DFT results

| compound | symmetry | case | experiment | functional | remark | result |
|---|---|---|---|---|---|---|
| MgGeO3 | R-3c | - | MgGeO3 (C2/c): volume = 10.88 Å³/atom (293 K, diffraction) | MACE-MPA-0+D3(BJ) (machine-learned potential) | - | average volume per atom 11.0 Å³/atom |
| Au1 Cu3 Sc4 | No. 229 | - | - | AM05 | doubtful: the cell and its end members may not have kept one structure | ΔH_mix relative to ScAu (Pm-3m) and ScCu (Pm-3m) 5.865 meV per atom |
| α-Ti | P63/mmc | -3.6% biaxial strain in the (0001) plane | unstrained Ti (P63/mmc): volume = 17.66 Å³/atom (diffraction) | DFT-PBEsol | - | average volume per atom 16.0 Å³/atom |
| Ge1 Mo1 Si1 | No. 107 | - | - | DFT-PBEsol | - | B0 198 GPa |
| As1 Ga4 N3 | No. 215 | - | - | PET-OMAD-S (machine-learned potential) | - | B0 132 GPa |
| Al1 C1 Nb1 P1 | No. 156 | - | - | DFT-r2SCAN | - | (ρλ)_ab 21.36 10⁻¹⁶ Ω m²; bulk resistivity × MFP, c direction 10.51 10⁻¹⁶ Ω m² |
| cubic BAs | No. 216 | at 3 GPa | BAs (cubic, F-43m) at ambient pressure: shear modulus = 128 GPa, Young's modulus = 388 GPa (single crystal), C12 = 79.5 GPa (single crystal, 298 K); BAs (zinc blende, F-43m) at ambient pressure: C11 = 285 GPa (single crystal, surface acoustic waves and picosecond ultrasonics), C44 = 149 GPa (single crystal, 300 K, picosecond ultrasonics with literature bulk modulus) | DFT-PBE | - | Voigt–Reuss–Hill shear modulus 129.1 GPa; E_VRH 298.4 GPa; elastic stiffness c11 281.4 GPa; elastic stiffness c12 75.72 GPa; elastic stiffness c44 150.4 GPa |
| Al2 Cu1 Pt1 | No. 123 | - | - | DFT-PBEsol | without LO-TO splitting | top zone-centre optical mode 321 1/cm |
| 9R Li | No. 166 | sheared by +1.12% between the [11-20] and [0001] axes | - | revPBE | - | average DOS within approximately ±0.2 eV of the Fermi level 0.498 states/eV per atom; ⟨vF⟩ 7.799 10⁵ m/s |
| β-SiC | - | -2.4% [110] uniaxial strain, lateral dimensions fixed | unstrained SiC (3C, F-43m): hole mass = 0.45 m_e | optB88-vdW | - | hole effective mass (harmonic mean over directions) 0.524 m₀; ΔE vs. the undeformed cell 9.847 meV per atom; uniaxial stress (+ tensile, − compressive) -12.85 GPa |
| HfPd2Li | Fm-3m | - | - | DFT-PBEsol | - | theoretical density 10.61 g/cm3; ⟨dNN⟩ 2.726 angstrom; a 6.294 angstrom; average nearest-neighbor distance at the 8-coordinate Li site 2.726 angstrom |
| Ta3HfC4 | I4/mmm | - | - | PET-OMAD-S (machine-learned potential) | - | Voigt–Reuss–Hill shear modulus 159.6 GPa; E_VRH 404.4 GPa; elastic stiffness c11 631.4 GPa; elastic stiffness c12 120.0 GPa; elastic stiffness c13 116.3 GPa; elastic stiffness c33 638.1 GPa |
| B2 LuAu | Pm-3m | - | - | PET-OMAD-S (machine-learned potential) | - | Voigt–Reuss–Hill shear modulus 34.34 GPa; E_VRH 92.06 GPa; elastic stiffness c11 138.5 GPa; elastic stiffness c12 75.14 GPa; elastic stiffness c44 36.23 GPa; Poisson's ratio νH in the Hill approximation 0.341 |
| zinc-blende CdSe | F-43m | -0.8% biaxial strain in the (001) plane | unstrained CdSe (zincblende, F-43m): density = 5.74 g/cm³ (300 K) | DFT-PBEsol | - | theoretical density 5.655 g/cm3; ⟨dNN⟩ 2.633 angstrom; minimum first-shell coordination distance d_min of Cd 2.633 angstrom; maximum first-shell bond length around cadmium 2.633 angstrom; strain component in the direction normal to (001) 1.151 % |
| Ta2Si | I4/mcm | - | - | LDA+SOC | - | average DOS within approximately ±0.2 eV of the Fermi level 0.453 states/eV per atom |
| Cd1 Te1 | - | - | bulk modulus = 42 GPa (cubic ZnS type, mean cation polyhedral modulus, equals crystal's by symmetry) | DFT-PBEsol | - | B0 42 GPa |
| W2NiB2 | Immm | - | - | DFT-PBE | doubtful: it includes the strain energy of another functional's geometry | heat of formation -0.42 eV/atom |
| zinc-blende ZnSe | F-43m | +2.25% biaxial strain in the (001) plane | unstrained ZnSe (F-43m): band gap = 2.6 eV (0 K) | PBE0@PBE | - | calculated minimum direct energy gap 2.918 eV |
| rock-salt ScS | - | +1.6% axial strain in the [001] direction | unstrained ScS (Fm-3m): volume = 17.23 Å³/atom (diffraction) | DFT-PBEsol | - | average volume per atom 17.3 Å³/atom |
| C1 Ca1 N2 | No. 166 | at 4 GPa | - | DFT-PBEsol | - | calculated minimum direct energy gap 4.180 eV |
| WP | P63/mmc | - | - | PET-MAD-S 1.6 (machine-learned potential) | - | heat of formation -0.35 eV/atom |
| In2AlN3 | P-3m1 | +1.2% uniaxial strain along [0001] | - | PET-MAD-S 1.6 (machine-learned potential) | - | ΔE vs. the undeformed cell 2.061 meV per atom; uniaxial stress (+ tensile, − compressive) 4.960 GPa |
| rhombohedral GeTe | - | at 3 GPa | GeTe (Fm-3m) at ambient pressure: volume = 26.81 Å³/atom (diffraction) | DFT (LDA) | - | average volume per atom 24.1 Å³/atom |
| Al1 P2 Sc1 | No. 156 | - | - | DFT-HSE06 | - | calculated band gap Eg 2.52 eV |
| C6 Y1 | No. 221 | - | - | DFT-r2SCAN | - | heat of formation 2.07 eV/atom |
| Ag1 Al1 | No. 194 | - | - | rev-vdW-DF2 | - | calculated band gap Eg 0.00 eV |
| rock-salt NaBr | - | - | volume = 26.65 Å³/atom (305 K, diffraction) | r²SCAN+rVV10 | - | average volume per atom 25.5 Å³/atom |
| Cl1 Na1 | - | (001) plane strained biaxially by -0.75% | - | DFT-r2SCAN | - | ΔE vs. the undeformed cell 1.025 meV per atom; avg. in-plane stress (+ = tension) -0.554 GPa |
| layered LiCoO2 | - | - | volume = 8.04 Å³/atom (298 K, diffraction) | WC | - | average volume per atom 8.0 Å³/atom |
| B1 C1 Li1 | No. 194 | at 3 GPa | - | HSE06@PBE | - | calculated minimum direct energy gap 1.965 eV |
| hcp Ag | - | +3% axial strain in the [1-100] direction | - | CHGNet 0.3.0 (machine-learned potential) | - | ΔE vs. the undeformed cell 2.514 meV per atom; uniaxial stress (+ tensile, − compressive) 1.496 GPa |
| YScAl2N4 | R-3m | - | - | DFT-PBEsol | - | θD from the mean sound velocity 777.6 K |